Calculated properties

formula; symmetry; case; functional; remark; mean atomic volume [Å^3/atom]; experiment
FeNi3; I4/mmm; -; GGA-PBEsol; -; 10.6; FeNi3 (Pm-3m): volume = 11.14 Å³/atom (diffraction)
Na2CdBr4; Cmmm; -1.5% uniaxial strain along [001]; GGA-PBEsol; -; 28.8; -
Co₄PtPd₂Ni₃; P4mm; -; EAM (force field); -; 12.2; -
Ag₂FeSe₂O₆; R-3m; -; GGA-PBEsol; not the ground state; 13.0; -